Task: estimate the DFT-r2SCAN result for ScPd3 (Pm-3m) (on the lattice of TiPd3).
Answer: density of states within about 0.2 eV of the Fermi energy 0.603 states/eV per atom and average v_F 4.067 10⁵ m/s

Q: What does WC give for TaRuAl2 (I-4m2)?
A: The density of states within about 0.2 eV of the Fermi energy is 0.456 states/eV per atom and the average v_F is 4.336 10⁵ m/s.

Q: What does RPBE give for WC-type NbN (P-6m2)?
A: The density of states within about 0.2 eV of the Fermi energy is 0.110 states/eV per atom.

Task: estimate the DFT-r2SCAN result for bcc tantalum metal (-0.75% biaxial strain in the (001) plane).
Answer: density of states within about 0.2 eV of the Fermi energy 1.248 states/eV per atom, average v_F 6.224 10⁵ m/s, directionally averaged bare plasma frequency 8.912 eV, Drude plasma frequency for light polarized in the basal plane 8.974 eV, free-carrier plasma energy in the c direction 8.787 eV and direction-averaged ρλ 4.305 10⁻¹⁶ Ω m²
Measurements on unstrained Ta (Im-3m) find a plasma energy of 6.2 eV and a plasma energy of 7.2 eV (295 K, Drude fit).

Task: estimate the DFT-r2SCAN result for InAlNSb (R3m).
Answer: density of states within about 0.2 eV of the Fermi energy 0.167 states/eV per atom

Task: estimate the DFT-PBEsol result for PdCuSn2 (P-3m1).
Answer: density of states within about 0.2 eV of the Fermi energy 0.326 states/eV per atom, average v_F 10.25 10⁵ m/s, VRH shear modulus G 35.07 GPa, Young's modulus (Voigt–Reuss–Hill average) 94.81 GPa, elastic constant C11 134.1 GPa and elastic constant C12 98.73 GPa

Task: estimate the DFT-PBEsol result for ordered AlP0.75Sb0.25 (R3m).
Answer: density of states within about 0.2 eV of the Fermi energy 0.053 states/eV per atom, VRH shear modulus G 37.33 GPa, Young's modulus (Voigt–Reuss–Hill average) 95.92 GPa, elastic constant C11 127.6 GPa, elastic constant C12 48.76 GPa and elastic constant C13 41.90 GPa

Q: What does LAK give for ZrTaC2 (R-3m)?
A: The density of states within about 0.2 eV of the Fermi energy is 0.255 states/eV per atom and the average v_F is 8.176 10⁵ m/s.